Calculated properties

GeHfN8Si4 in Pm
functional: DFT-PBEsol
remark: doubtful: it includes the strain energy of another functional's geometry
energy of mixing from GeSi2N4 and HfSi2N4 in the Pm structure: 18.03 meV/atom

half-Heusler FeSbTa in F-43m, (110) surface plane, 14.7 Å thin film
functional: WC
remark: doubtful: it includes the strain energy of another functional's geometry
surface energy: 2.41 J/m2

S4Sn3Te4Ti in C2/m
functional: DFT-r2SCAN
density of states within about 0.4 eV of the Fermi level: 0.341 states/eV per atom

caesium dihydrogen arsenate (CsH2AsO4) in P21/m
functional: r2SCAN+rVV10
volume: 14.8 Å³/atom
expt.: CsH2AsO4 (Fdd2): volume = 15.72 Å³/atom (diffraction)